Simulation summary

crystal; symmetry; case; theory; remark; result; experiment
HfWO4; I-4m2; -; r2SCAN meta-GGA; -; electronic DOS in a window of about ±0.2 eV centered on the Fermi energy 0.373 states/eV per atom; -
Li2PbWO6; P4/m; -; MACE-MPA-0 (machine-learned potential); -; volume per atom 13 Å^3/atom; -
Ba2BiTaO6; P4/mmm; -; DFT (PBE); -; "mass density 7.779 g/cm³; mean nearest-neighbour (NN) spacing 2.271 Å; length of lattice vector a 4.321 Å; cell length c 8.697 Å; avg. NN distance at the Ba site (12 neighbors) 3.065 Å"; -
Co4NiSi10; Immm; -; rSCAN; -; electronic DOS in a window of about ±0.4 eV centered on the Fermi energy 0.272 states/eV per atom; -
cadmium fluoride; P42/mnm; -; DFT (PBE); -; theoretical band gap Eg 2.9 eV; CdF2 (cubic fluorite, Fm-3m): band gap = 8.0 eV
ordered Ga0.5Al0.5N; Pm; -0.75% isotropic strain within the (100) plane; DFT (PBEsol); -; "strain energy per atom 1.871 meV/atom; ⟨σ∥⟩ (tension positive) -4.431 GPa"; -
Cd2OS; P3m1; +3.6% isotropic strain within the (0001) plane; DFT (PBEsol); -; volume per atom 21 Å^3/atom; -
MgHgS2; P-4m2; -; DFT (PBEsol); -; "elastic stiffness constant C13 51.92 GPa; elastic stiffness constant C33 65.22 GPa; elastic stiffness constant C44 24.56 GPa; Poisson's ratio νH in the Hill approximation 0.370; aggregate compressional wave velocity VP 4.016 km s⁻¹; transverse elastic wave velocity in the polycrystal 1.824 km s⁻¹"; -
GdAgS2; R3m; -3.6% isotropic strain within the (0001) plane; MACE-MPA-0 (machine-learned potential); -; volume per atom 26 Å^3/atom; unstrained GdAgS2 (P21): volume = 22.65 Å³/atom (diffraction)
GeC3; P-4m2; -; GFN1-xTB (tight binding); -; elastic Debye temperature θD 995.9 K; -
brookite (titanium dioxide); -; ε_biax = +2.4% in the (001) plane, all other strains zero; MACE-MPA-0 (machine-learned potential); -; "strain energy per atom 16.42 meV/atom; ⟨σ∥⟩ (tension positive) 9.336 GPa"; -
Rb2Cu2Cl3Br3; Cm; +1% [100] uniaxial strain; CHGNet 0.3.0 (machine-learned potential); -; volume per atom 28 Å^3/atom; -
As2Sb2Se3Te3; Cm; -; PBE+D3(BJ); -; volume per atom 27 Å^3/atom; -
rubidium cadmium bromide; Pm-3m; -; PBE+D3(BJ); -; formation energy per atom -1.4 eV/atom; RbCdBr3 (Pnma): formation enthalpy = -727 kJ/mol (by solution calorimetry)
ordered In0.5Al0.5Bi; P-4m2; +1.6% isotropic strain within the (001) plane; rSCAN; -; volume per atom 36 Å^3/atom; -
Ga2NP; P-3m1; -; rVV10; -; volume per atom 18 Å^3/atom; -
zinc silicon nitride; R3m; -; DFT (PBE); -; frequency of the lowest Γ-point optical mode (negative values denote imaginary frequencies) 165.1 cm^-1; -
KNaCoF5; C2/m; -; PBE+U; -; volume per atom 14 Å^3/atom; -
Ti3VSi3Ge; Pm; ε_biax = +2% in the (010) plane, all other strains zero; DFT (PBE); -; electronic DOS in a window of about ±0.2 eV centered on the Fermi energy 0.646 states/eV per atom; -
In4PBi3; Amm2; -0.5% [010] uniaxial strain; DFT-LDA; -; "length of lattice vector a 4.394 Å; lattice parameter b 10.81 Å; cell length c 8.845 Å; mass density 8.827 g/cm³; mean nearest-neighbour (NN) spacing 2.865 Å; shortest bond length from P to its first coordination sphere 2.674 Å"; -
HfZr2TiO8; Cmmm; -; DFT (PBE); -; "length of lattice vector a 6.812 Å; lattice parameter b 6.842 Å; cell length c 6.372 Å; mass density 6.002 g/cm³; mean nearest-neighbour (NN) spacing 2.036 Å; shortest bond length from Zr to its first coordination sphere 2.097 Å"; -
VSeS; P-6m2; -; r2SCAN meta-GGA; doubtful: it includes the strain energy of another functional's geometry; formation energy per atom -0.9 eV/atom; -
zinc-blende aluminum phosphide; F-43m; +2.4% [110] uniaxial strain; PET-OMat-S+D3(BJ) (machine-learned potential); -; frequency of the lowest Γ-point optical mode (negative values denote imaginary frequencies) 434.4 cm^-1; -
AgAlTe2; I-42d; -; MACE-MPA-0 (machine-learned potential); -; volume per atom 32 Å^3/atom; volume = 29.31 Å³/atom (diffraction)